- In4SbN3 (space group Pm-3m): HSE calculated energy band gap 0.00 eV
- lithium antimonide (space group Pm-3n): HSE calculated energy band gap 0.92 eV; vs experiment: Li3Sb (α, Na3As type, P63/mmc): band gap 1.0 eV (thermal gap, approximate)
- Cr1 S4 Se2 W2 (space group P3m1): HSE12 calculated energy band gap 1.24 eV
- ordered Zr1.5Ti1.5Te2 (space group Amm2), +2% strain along [100], no Poisson relaxation: HSE06+D3(BJ) calculated energy band gap 0.00 eV
- Al2 N3 Sc1 (space group Immm): LAK calculated energy band gap 2.01 eV
- ordered Cs0.5Rb0.5HgBi (space group P4mm): HISS+SOC calculated energy band gap 0.00 eV
- zircon-type lutetium phosphate (space group I41/amd): r²SCAN calculated energy band gap 6.87 eV; vs experiment: band gap 8.27 eV (approximate)
- Ga6 S1 Se5 (space group P3m1), uniaxial strain ε = +0.8% along [1-100]: M11 calculated energy band gap 6.01 eV
- Ba1 Nb2 O8 Ti1 (space group P-3m1), +3% strain along [11-20], no Poisson relaxation: HSE calculated energy band gap 4.47 eV
- La3 S3 Se2 Te1 Tl3 (space group Cm), +1.8% shear deformation between [100] and [010]: GGA-PBEsol calculated energy band gap 1.52 eV
- Mg3 Sn1 Te4 (space group P4/mmm): HSE calculated energy band gap 0.00 eV
- ordered Rb0.8Li0.2H (space group R-3m): HSE calculated energy band gap 3.82 eV
- ordered TiSi0.5Ge0.5O4 (space group I-4m2), fixed Sn2SiGeO8 cell: GGA-PBEsol calculated energy band gap 2.31 eV
- Mo1 Ta4 (space group R-3m), +2.25% strain along [11-20], no Poisson relaxation: HSE calculated energy band gap 0.00 eV
- Pt1 S6 Se2 Sn3 (space group P3m1): HSE12 calculated energy band gap 1.26 eV
- Ni1 Pd1 V4 (space group Cmmm), -1.5% (001) biaxial strain: r2SCAN+rVV10 calculated energy band gap 0.00 eV
- Ag2 Co1 Cu1 N2 Sr4 (space group I4/mmm): r2SCAN+rVV10 calculated energy band gap 0.00 eV
- ordered Sr0.5Ca0.5O (space group R-3m): mBJ calculated energy band gap 4.99 eV
- digallium pentatelluride (space group I4/m), uniaxial strain ε = -1.2% along [001]: HSE calculated energy band gap 1.66 eV; vs experiment: Ga2Te5 (I4/m): smallest direct gap 1.36 eV (film, optical absorption corrected for scattering)
- Cu1 Pd2 V1 (space group P4/mmm): HSE calculated energy band gap 0.00 eV
- triiron aluminide (space group Fm-3m), +3.6% biaxial strain in (111), no Poisson relaxation: HSE calculated energy band gap 0.00 eV; vs experiment: unstrained Fe3Al (Fm-3m): band gap 0 eV (metallic, no gap)
- CsGeH3 (space group R3m): GW (G₀W₀@r2SCAN) calculated energy band gap 3.21 eV
- InGaAl2O6 (space group R-3), -1% uniaxial strain along [0001]: HSE calculated energy band gap 5.05 eV
- alpha-PbO2-type tin dioxide (space group Pbcn), +1.6% (001) biaxial strain: DFT-LDA calculated energy band gap 1.23 eV; vs experiment: SnO2 (Pbcn): band gap 3.74 eV (film, optical transmission)